PBEsol run on rhombohedral carbon (R-3m, rhombohedral), 2D sheet, N = 2 layers (remark: doubtful) finished: workfunction = 4.3 eV; vs experiment: C (P63/mmc): work function = 4.8 eV (film, 7 layers, Kelvin probe force microscopy in ultra-high vacuum)